Calculations on calcite calcium carbonate with an estimate of Ce³⁺'s light (PBEsol ΔSCF and a learned potential's force constants) yield a Ce(III) luminescence Stokes shift (est.) of 0.31 eV and an est. emission FWHM per band (Ce³⁺ doublet, 300 K) of 225 meV.
With an estimate of Ce³⁺'s light (r2SCAN+U ΔSCF and a learned potential's force constants), we obtain for Sc2Ba3F12 (space group No. 127) a Ce(III) luminescence Stokes shift (est.) of 0.14 eV and an est. emission FWHM per band (Ce³⁺ doublet, 300 K) of 151 meV.